First-principles data

Calculations on Mg$_{5}$In$_{6}$Al (No. 71) with DFT (r2SCAN) yield a volume of 22.4 Å³/atom.

With r2SCAN+D3(BJ), we obtain for beta-diarsenic tritelluride (No. 166) (remark: doubtful: two programs disagree under rVV10) a volume of 28.0 Å³/atom. Measurements on As2Te3 (C2/m) find a volume of 28.47 Å³/atom (diffraction).

With DFT (PBEsol), we obtain for Zr$_{2}$VFe$_{3}$ (No. 194) a volume of 14.1 Å³/atom.

With DFT (r2SCAN), we obtain for HfGeN$_{2}$O (No. 9) a volume of 17.0 Å³/atom.

Calculations on In4PAsBi2 (Amm2) with DFT (r2SCAN) yield a volume of 32.4 Å³/atom.

Calculations on Pd$_{7}$PtSn (No. 42) with optPBE-vdW yield a volume of 16.0 Å³/atom.

Calculations on Ge$_{2}$SeTe (No. 160) with SCAN yield a volume of 24.7 Å³/atom.

With DFT (PBEsol), we obtain for tetragonal UCs2I4Br2 (I4/mmm) a volume of 42.6 Å³/atom.

Calculations on Np2SO (P4/mmm) with DFT (r2SCAN) yield a volume of 18.9 Å³/atom.

Calculations on SrMg$_{2}$Au (No. 63) with r2SCAN+SOC yield a volume of 26.1 Å³/atom.

Calculations on TiAgAuGa (No. 129) with hybrid DFT (HSE06) yield a volume of 17.0 Å³/atom.

With DFT (r2SCAN), we obtain for TiRh2 (Pnma) a volume of 14.2 Å³/atom.

Calculations on CaNbIr$_{2}$Al (No. 119) with DFT (r2SCAN) yield a volume of 19.3 Å³/atom.

Calculations on Ni$_{5}$Cu$_{2}$ (No. 12) with DFT (PBEsol) yield a volume of 10.6 Å³/atom.

With DFT (r2SCAN), we obtain for Ca2RhIn3 (P63/mmc) a volume of 23.3 Å³/atom.

With r2SCAN+rVV10, we obtain for AgInSe2 (Pna21) a volume of 27.6 Å³/atom. In the lab, AgInSe2 (I-42d) shows a volume of 27.00 Å³/atom (diffraction).

With DFT (PBEsol), we obtain for Ag12InSn2 (I4/m) a volume of 17.7 Å³/atom.

Calculations on BaMg2FeH8 (P-3m1) with DFT (PBEsol) yield a volume of 10.0 Å³/atom.

Calculations on Ti$_{6}$CuTe$_{2}$ (No. 189) with r2SCAN+SOC yield a volume of 17.6 Å³/atom.

Calculations on Sr$_{2}$MnTeO$_{6}$ (No. 87) with DFT (r2SCAN) (remark: not the ground state) yield a volume of 13.0 Å³/atom.

Calculations on CaZn2TeO6 (R3) with DFT (PBEsol) yield a volume of 11.8 Å³/atom.

With PET-OMat-S (machine-learned potential), we obtain for FeCo$_{3}$Ni$_{4}$ (No. 160) a volume of 10.9 Å³/atom.

Calculations on α-lanthanum disulphide with MACE-MPA-0 (machine-learned potential) yield a volume of 23.3 Å³/atom. In experiments on LaS2 (Pnma), the volume is 22.93 Å³/atom (diffraction).

Calculations on AgSn$_{2}$As$_{3}$ (No. 9) with PET-MAD-S 1.6 (machine-learned potential) yield a volume of 27.9 Å³/atom.

Calculations on Hf$_{5}$RhSb$_{2}$ (No. 140) with DFT (PBEsol) yield a volume of 20.3 Å³/atom.

With PET-OMat-S (machine-learned potential), we obtain for cubic barium metastannate (No. 221) a volume of 14.7 Å³/atom. In the lab, it shows a volume of 13.87 Å³/atom (diffraction).

Calculations on Sn$_{3}$PbSSe$_{2}$Te (No. 139) with PET-MAD-S 1.6 (machine-learned potential) yield a volume of 28.7 Å³/atom.

With PET-OMat-S (machine-learned potential), we obtain for Fe$_{2}$Pd$_{3}$Au (No. 123) a volume of 14.8 Å³/atom.

Calculations on RbBa2TaO5 (Immm) with MACE-MPA-0+D3(BJ) (machine-learned potential) yield a volume of 18.2 Å³/atom.

With mBEEF, we obtain for CaMg$_{6}$Gd (No. 187) a volume of 25.8 Å³/atom.

With DFT (PBEsol), we obtain for In$_{3}$La$_{2}$YGa$_{3}$ (No. 38) a volume of 24.0 Å³/atom.

With PET-OMat-S (machine-learned potential), we obtain for In2Ga6As3PSb4 (Fmm2) a volume of 27.9 Å³/atom.